First-principles data

HfMn2Ni20P6 [Fm-3m, #225] | PBE | lattice parameter a 11.08 Å
monoclinic LiBO2, -1.5% [001] uniaxial strain | PBEsol | lattice parameter a 5.873 Å | lattice constant b 4.371 Å | unit-cell edge length c 6.309 Å | D_calc 2.264 g/cm^3 | mean distance to the closest neighbouring atom 1.498 Å | min. Li–1NN distance 1.928 Å [experimental value: LiBO2 (monoclinic, infinite BO2 chains, P21/c): a = 5.853, b = 4.346 Å (single crystal, P2_1/c setting, single-crystal XRD, on the paper's own axes); unstrained LiBO2 (P21/c): density = 2.18 g/cm³]
In2NAs [R3m, #160] | PBEsol | lattice parameter a 3.861 Å | unit-cell edge length c 19.78 Å | D_calc 6.216 g/cm^3 | mean distance to the closest neighbouring atom 2.290 Å
SnSiGeO6 [P1, #1], -1.5% (001) biaxial strain | r²SCAN | lattice parameter a 4.809 Å | lattice constant b 5.107 Å | unit-cell edge length c 5.790 Å | D_calc 4.147 g/cm^3 | mean distance to the closest neighbouring atom 1.695 Å | min. Ge–1NN distance 1.731 Å
GaAlN2 [Cm], +1% uniaxial strain along [010] | PBEsol | lattice parameter a 16.29 Å | lattice constant b 3.178 Å | unit-cell edge length c 5.085 Å | D_calc 4.721 g/cm^3 | mean distance to the closest neighbouring atom 1.907 Å | min. Ga–1NN distance 1.939 Å
CdMnZnS3 [Imm2, #44], +0.75% (001) biaxial strain | PBEsol | lattice parameter a 3.898 Å | lattice constant b 3.915 Å | unit-cell edge length c 16.65 Å | D_calc 4.298 g/cm^3 | mean distance to the closest neighbouring atom 2.368 Å | min. Zn–1NN distance 2.335 Å
TiO2-II | PBEsol | lattice parameter a 4.539 Å | lattice constant b 5.497 Å | unit-cell edge length c 4.881 Å | D_calc 4.356 g/cm^3 | mean distance to the closest neighbouring atom 1.869 Å [experimental value: a = 4.531, b = 5.501, c = 4.906 Å (powder, on the paper's own axes), density = 4.33 g/cm³ (columbite TiO2-II)]
ScInAl4N6 [Cm], -3% biaxial strain in the (001) plane | PBE | lattice parameter a 5.491 Å | lattice constant b 9.551 Å | unit-cell edge length c 5.268 Å | D_calc 4.228 g/cm^3 | mean distance to the closest neighbouring atom 1.913 Å | min. N–1NN distance 1.871 Å